First-principles data

Crystal, Space group, Case, Theory, Remark, Result, experiment
germanium phosphide, -, "tellurium-for-phosphorus substitution (site 1 of 3) in a sheet, sublattice concentration 1/18", MACE-MPA-0+D3(BJ) (machine-learned potential), -, substitution energy E_sub -0.07 eV, -
Sb2Cl3I3, P31m, "ultrathin sheet, 2-layer-thick film", revPBE+D3(BJ), doubtful, electron affinity (EA) 4.79 eV, -
VMo2WS3O5, Cm, -, rVV10, doubtful: it includes the strain energy of another functional's geometry, excess enthalpy over a mechanical mixture of Cm WMo2VS8 and Cm WMo2VO8 35.58 meV atom⁻¹, -
tetragonal diplatinum silicide, -, "neutral silicon monovacancy, simulation box of 24 atoms", GGA-PBE, -, DOS near E_F (about ±0.4 eV) 0.313 states/eV per atom, -
Zn2HgCdS4, P3m1, "(11-20) surface plane, thickness t = 9.8 Å", r²SCAN, -, IP 6.01 eV, -
AgI, F-43m, -, PET-OMat-S (machine-learned potential), -, atomic volume 36.4 Å³/atom, volume 34.31 Å³/atom (diffraction)
Ti4CN, I-4m2, "(100) surface plane, thickness t = 4.2 Å", GGA-PBEsol, -, WF 3.61 eV, -
HfTaNbC3, P3m1, -, GGA-PBEsol, -, bulk modulus B 304 GPa, -
CoRuSi2, P21, -, PET-OMat-S (machine-learned potential), -, formation energy per atom -0.59 eV per atom, -
HfSiC2, P3m1, "arsenic-for-carbon substitution (next to 1 Si), sublattice concentration 1/16", PBE0, doubtful, calculated max. energy gap near E_F 1.069 eV, -
AlZr3N, Cmcm, "neutral zirconium monovacancy (15-fold site), simulation box of 30 atoms", GGA-PBE, -, DOS near E_F (about ±0.4 eV) 0.642 states/eV per atom, -
Ta2NbRu3, P4/mmm, "(110) surface, 4.3 Å film", PW91, -, DOS near E_F (about ±0.2 eV) 1.147 states/eV per atom, -
zinc-blende cadmium telluride, -, "bismuth-for-tellurium substitution, sublattice concentration 1/16", GGA-PBEsol, doubtful, total magnetic moment per cell 0.164 μB; largest local magnetic moment (spin contribution) 0.026 μB, -
RuYMg, Cmcm, -, GGA-PBEsol, -, formation energy per atom -0.08 eV per atom, -
GaAl5Sb6, Cm, "(010) surface plane, thickness t = 6.6 Å", GGA-PBE, -, electron affinity (EA) 4.75 eV, -
Li6MnCl8, Fm-3m, -, LDA, -, magnetization M 0.33 μB/atom, -